Q: What does Stillinger-Weber (force field) give for trigonal Zn3SSeTe [P3m1]?
A: The Hill-averaged shear modulus GH is 36.53 GPa, the modulus of elasticity (Hill average) is 96.69 GPa, the C11 is 162.9 GPa, the C12 is 77.23 GPa, the C13 is 56.72 GPa and the C33 is 126.4 GPa.

Q: What does r²SCAN+D3(BJ) give for tetragonal Sn3CdO4 [P4mm]?
A: The electron effective mass is 0.92 m_e.

Task: estimate the DFT (LDA) result for Ti [Im-3m].
Answer: near-Fermi-level density of states (DOS, window half-width ≈ 0.2 eV) 2.125 states/eV per atom and average band velocity magnitude at EF 3.128 10⁵ m/s

Task: estimate the DFT-PBEsol result for orthorhombic TiZrO4 [Cmmm] ((100) biaxial strain, ε = +0.8%).
Answer: longest Ti bond length in the first coordination shell 2.008 angstrom and (100) out-of-plane strain -0.383 %

Task: estimate the PET-OMAD-S (machine-learned potential) result for monoclinic InSc4YN6 [Cm] ((100) biaxial strain, ε = +2%).
Answer: strain energy 10.17 meV per atom and average in-plane stress (tensile positive) 6.556 GPa

Task: estimate the DFT (r2SCAN) result for tetragonal Al2PdRu [P4/mmm].
Answer: theoretical band gap 0.00 eV

Task: estimate the DFT-PBEsol result for delta-NbN.
Answer: bulk modulus B0 336 GPa
In the lab, NbN (Fm-3m) shows a bulk modulus of 348 GPa.

Q: What does DFT-PBE give for tetragonal Pb2Ni4K [I4/mcm]?
A: The lattice parameter along the a axis is 8.255 angstrom and the lattice parameter c is 7.796 angstrom.

Task: estimate the DFT-PBE result for InNbO4 [P-4m2].
Answer: theoretical lowest direct band-gap energy E_dir 2.374 eV

Task: estimate the DFT-PBE result for CuO [P42/mmc] (-0.75% biaxial strain in the (001) plane).
Answer: atomic volume 11.2 Å^3/atom
When unstrained CuO (C2/c) is measured, the volume is 10.13 Å³/atom (diffraction).

Q: What does DFT (LDA) give for tetragonal CuCoAl2 [P4/mmm] ([110] axis strained uniaxially by +1.6%)?
A: The wavenumber of the lowest-lying optical phonon at the Brillouin zone centre (negative if imaginary) is 161.6 cm⁻¹.

Task: estimate the DFT (r2SCAN) result for monoclinic NiRuGe2 [P2_1].
Answer: atomic volume 13.4 Å^3/atom

Q: What does RPBE give for a 2D sheet of TiCdCl6 (ε_biax = +2.4% in plane)?
A: The CBM depth below vacuum is 5.88 eV.

Q: What does PET-OMAD-S (machine-learned potential) give for Heusler Ru2AlTi [Fm-3m]?
A: The polycrystalline longitudinal elastic wave velocity vl is 6.267 km s⁻¹, the transverse elastic wave velocity in the polycrystal is 3.380 km s⁻¹ and the θD from the mean sound velocity is 470.3 K.

Q: What does PET-OMat-S (machine-learned potential) give for tetragonal AuNa3Br4 [I4/mmm]?
A: The atomic volume is 26.6 Å^3/atom.

Q: What does DFT-PBE give for cubic CoAl2Ru [Fm-3m] (remark: doubtful)?
A: The near-Fermi-level density of states (DOS, window half-width ≈ 0.2 eV) is 0.510 states/eV per atom.

Task: estimate the optB86b-vdW result for monoclinic Cd2Mg2SeTe3 [C2].
Answer: hole conductivity effective mass (directional harmonic mean) 0.296 m_e

Task: estimate the DFT-PBEsol result for Cs2AgSbCl6 double perovskite [Fm-3m] (+5.4% shear strain between [110] and [001]) (remark: doubtful).
Answer: hole conductivity effective mass (directional harmonic mean) 0.366 m_e

Q: What does DFT-PBEsol give for trigonal YLuO3 [P3m1] ((0001) biaxial strain, ε = +2%)?
A: The lattice parameter along the a axis is 3.655 angstrom, the lattice parameter c is 5.588 angstrom, the calculated density is 8.011 g cm⁻³, the nearest-neighbor distance averaged over all atoms is 2.243 angstrom, the shortest Lu nearest-neighbour distance is 2.166 angstrom and the (0001) out-of-plane strain is -2.235 %.

Q: What does DFT-PBE give for KO3Br [R3m]?
A: The lattice parameter along the a axis is 6.049 angstrom, the calculated density is 2.987 g cm⁻³, the nearest-neighbor distance averaged over all atoms is 1.930 angstrom, the shortest Br nearest-neighbour distance is 1.691 angstrom and the longest Br bond length in the first coordination shell is 1.691 angstrom.
Measurements on it find a = 6.015, c = 8.142 Å (KBrO3 type) and a density of 3.27 g/cm³.

Task: estimate the PBE+D3(BJ) result for Mo2V2S7Se [Pm] (-3% uniaxial strain along [001]).
Answer: net spin moment 0.11 μB/atom

Q: What does DFT-PBEsol give for orthorhombic TiSi [Cmmm] ((001) biaxial strain, ε = -4.5%)?
A: The near-Fermi-level density of states (DOS, window half-width ≈ 0.2 eV) is 0.481 states/eV per atom, the strain energy is 42.23 meV per atom and the average in-plane stress (tensile positive) is -10.81 GPa.

Q: What does SevenNet-0 (machine-learned potential) give for rhombohedral Al2AsSb [R3m]?
A: The atomic volume is 26.6 Å^3/atom.

Task: estimate the Stillinger-Weber (force field) result for tetragonal Hg2SSe [P-4m2].
Answer: atomic volume 26.6 Å^3/atom